Simulation summary

With r2SCAN, we obtain for CuAg3O2 (No. 166) a volume per atom of 16.6 Å3/atom. Calculations on Bi substituting for Zr in Zn4ZrSb2As2 (P4/mmm) (1 in 4) with r²SCAN+rVV10 (remark: doubtful: it includes the strain energy of another functional's geometry) yield a substitution energy of 2.93 eV. Calculations on Zr2TiN3 (P2/m) with PBEsol yield a formation energy from the elements of -1.91 eV per atom. With HSEsol, we obtain for a two-dimensional crystal of Si3H (No. 164) (1-layer-thick film) a computed energy gap of 1.47 eV. With PBEsol+D3, we obtain for a (110)-oriented tetragonal tin monophosphide surface (thickness t = 10.8 Å) a workfunction of 4.25 eV. Calculations on Co4C (No. 221) with PW91 yield a computed energy gap of 0.00 eV. With AM05, we obtain for Ta4NbVC2N4 (No. 156) (remark: doubtful: it includes the strain energy of another functional's geometry) an excess enthalpy over a mechanical mixture of P3m1 Ta2NbCN2 and P3m1 Ta2VCN2 of 4.752 meV atom⁻¹. Calculations on a (110)-oriented CsCl-type LiPb surface (thickness t = 5.0 Å) with PBEsol yield a mean nearest-neighbour distance of 3.018 Å, a film thickness measured between the outermost atomic centers of 2.750 Å and a minimum nearest-neighbour distance of 3.018 Å. Calculations on a (001)-oriented θ-aluminium oxide surface (thickness t = 21.9 Å) with PBEsol yield a surface energy γ of 1.67 J m⁻². As measured, Al2O3 (phase not stated) has a mean surface energy of 0.905 J/m² (face). With PBEsol, we obtain for a (001)-oriented film of copper (~14 Å thick, outermost Cu replaced by Pd) a mean nearest-neighbour distance of 2.516 Å, a thickness excluding van der Waals radii of 12.82 Å and a d_NN between a substituted site and the rest of the film of 2.624 Å. Calculations on GeSiO4 (Cmmm) with PBEsol yield a bulk modulus B of 263 GPa. With r2SCAN, we obtain for a zirconium-for-thorium substitution (Zr_{Th}) in ThBiSe (No. 129) (1 of 8 replaced) (remark: doubtful) a DOS within ~0.4 eV of E_F of 0.549 states/eV per atom. Calculations on a sheet of In2SeS (P3m1) (1 layer) with HSE06@PBE (remark: doubtful) yield an IP of 6.79 eV. With r2SCAN, we obtain for a tin-for-aluminum substitution (Sn_{Al}) (site 5 of 5) in InAl5N6 (No. 8) (1 of 15 replaced) a cell length a of 11.80 Å, a lattice parameter b of 3.191 Å, a unit-cell parameter c of 7.587 Å, an average nearest-neighbor distance at the 4-coordinate dopant site of 2.131 Å and a per-atom volume change ΔV/V_0 of 2.935 %. With LDA, we obtain for a (010)-oriented TiVSi4 surface (No. 38) (thickness t = 6.9 Å) a surface energy γ of 2.14 J m⁻². With PBEsol, we obtain for neutral hafnium on the zirconium site (Hf_{Zr}) in hafnium zirconate (No. 4) (supercell of 24 atoms) a mean radial shift ⟨Δr⟩ of the defect's first neighbours (negative if inward) of -0.015 Å and a largest host-atom relaxation distance of 0.021 Å. With LDA, we obtain for potarite (PdHg) (No. 123) a volume per atom of 16.5 Å3/atom. Experimentally, it has a volume of 16.95 Å³/atom (diffraction). Calculations on a neutral yttrium monovacancy (V_{Y}) in Y2AlSi2 (No. 12) (biaxially strained by +1.5% in the (001) plane, supercell of 35 atoms, pure-element chemical potentials) with LDA (remark: doubtful: it includes the strain energy of another functional's geometry) yield an E_f of 4.35 eV. With r2SCAN, we obtain for a (11-20)-oriented FeNiCu surface (No. 156) (thickness t = 6.2 Å) a DOS within ~0.2 eV of E_F of 0.692 states/eV per atom, a spin polarisation in the vicinity of the Fermi level of -56.16 % and a largest on-site spin moment of 3.126 μ_B. Calculations on a (10-11)-oriented Li2SnN2 surface (No. 164) (thickness t = 5.1 Å) with PBE yield a mean nearest-neighbour distance of 2.124 Å, a film thickness measured between the outermost atomic centers of 4.353 Å and a minimum nearest-neighbour distance of 2.097 Å. Calculations on AlBCO (No. 156) with rev-vdW-DF2 yield a volume per atom of 9.8 Å3/atom. With LDA, we obtain for CdBiO2Cl (No. 11) a volume per atom of 18.1 Å3/atom. Experimentally, it has a volume of 18.65 Å³/atom (293 K, diffraction). Calculations on SiGe5N8 (No. 6) with PBE0@PBE yield a computed energy gap of 4.75 eV. Calculations on a neutral nitrogen monovacancy (V_{N}) (next to 3 Sn) in Sn3Si3N8 (No. 174) (supercell of 28 atoms) with r2SCAN (remark: doubtful: the cell's symmetry or starting geometry may have kept it from a lower structure) yield a mean radial shift ⟨Δr⟩ of the defect's first neighbours (negative if inward) of -0.154 Å and a largest host-atom relaxation distance of 0.159 Å.